First-principles data

crystal	symmetry	case	theory	remark	calculated band gap [eV]	expt.
ordered BaZr$_{0.5}$Hf$_{0.5}$O$_3$	P4/mmm, no. 123	-	PBEsol	-	3.28	-
half-Heusler LuNiBi	F-43m	-	HSE06	doubtful: the run may have ended in a false, metastable or unconverged electronic or spin state	0.27	-
ordered ZnSe$_{0.5}$Te$_{0.5}$	P3m1, no. 156	+3% biaxial strain in (0001), no Poisson relaxation	HSE06@PBE	-	1.27	unstrained ZnSe0.5Te0.5 (alloy, F-43m): band gap = 2.12 eV
In2SbAs	P-4m2	at 4 GPa	PBE	-	0.00	InAs0.50Sb0.50 (alloy, zinc blende, F-43m): band gap = 0.11 eV (film, 5 K, magneto-infrared transmission)
ordered InGa$_{0.5}$Al$_{0.5}$O$_3$	P-6m2, no. 187	-	HSE06@PBE	-	3.15	-
PbZrO$_3$	Amm2, no. 38	-	PBEsol	-	2.60	-
hexagonal RbMgF3	P63/mmc	-	r2SCAN	-	7.96	-
ordered MoSe$_{0.5}$Te$_{1.5}$	P3m1, no. 156	+2% uniaxial strain parallel to [11-20]	GW (G0W0@PBE)	-	0.78	-